Computed values

1. BiMnAlO5 (Pbam): r²SCAN+U V/N 11.1 Å³ per atom
2. BaBe2(BO3)F3 (P6_3): DFT-r2SCAN V/N 11.8 Å³ per atom; vs experiment: volume = 11.75 Å³/atom (153 K, diffraction)